DFT results

r²SCAN+D3(BJ) gives W3Se4STe in Cm (at 1 GPa) a volume of 21 Å³/atom.
SevenNet-l3i5 (machine-learned potential) predicts that zirconium rhenium aluminum silicide (Zr3ReAl3Si2) in P-62m has a volume of 17 Å³/atom.
MACE-MPA-0 (machine-learned potential) gives Mo7Ru in Im-3m (on the lattice of V7Ru) a longitudinal speed of sound in a polycrystal of 7.468 km/s, a transverse speed of sound in a polycrystal of 3.183 km/s and an elastic Debye temperature of 449.9 K.
HSE06 gives TaTiSi4 in P2/c (-0.75% biaxial strain in the (100) plane) a volume of 14 Å³/atom.
r²SCAN gives InAl5SbAs5 in P3m1 (at 1 GPa) an onset of strong absorption (10 per μm) of 2.906 eV, a reflectance at 589 nm of 30.43 %, a refractive index at 589 nm of 3.459, an extinction coefficient at 589 nm of 0.076, a refractive index at 193 nm of 1.318 and an extinction coefficient at 193 nm of 2.673.
r²SCAN-L predicts that MgLi2SnS4 in I-42m has a mean electron effective mass of 0.39 m_e.
MACE-MPA-0 (machine-learned potential) predicts that Ba5Sb2OTe in P4/mmm (remark: without LO-TO splitting) has a highest zone-center phonon frequency of 187 cm-1.
TASK predicts that indium(II) sulfide in Pnnm (+2.25% shear deformation between [010] and [100]) has an onset of strong absorption (10 per μm) of 2.843 eV, a reflectance at 589 nm of 22.73 %, a refractive index at 589 nm of 2.823, an extinction coefficient at 589 nm of 0.000, a refractive index at 193 nm of 2.085 and an extinction coefficient at 193 nm of 1.776.
r²SCAN+rVV10 gives CsCl-type AuTi (at 2.5 GPa) a volume of 17 Å³/atom. Experiment gives AuTi (Pm-3m) at ambient pressure a volume of 17.23 Å³/atom (diffraction).
PBEsol predicts that molybdenum ruthenium nickel silicide (Mo2RuNiSi2) in F-43m has a formation energy of -0.1 eV/atom.
PBEsol predicts that intermetallic Co2Pt3Ni2 in R3m has a lattice constant a of 2.644 Å, a lattice constant c of 44.20 Å, a density of 15.27 g/cm³ and a mean distance to the nearest neighbour of 2.538 Å.
SevenNet-0 (machine-learned potential) gives a two-dimensional (2D) nanosheet of tungsten molybdenum oxide (WMoO6) (-1% in-plane biaxial strain) an energy relative to the unstrained cell of 2.390 meV/atom and a mean in-plane stress, positive in tension of -2.151 N/m.